Calculations on tetragonal Cl$_{2}$Cs$_{2}$I$_{2}$Sn (I4/mmm) with HSE06 yield a computed lowest direct bandgap of 2.282 eV. Experimentally, it has an optical gap of 2.62 eV.

With r2SCAN+SOC, we obtain for a Pb-on-In substitution (PbIn) (next to 1 P and 3 Sb) in monoclinic Ga$_{3}$In$_{3}$PSb$_{5}$ (Cm) (substitution level 1/9) (remark: doubtful: it includes the strain energy of another functional's geometry) an energy of substitution of 1.15 eV.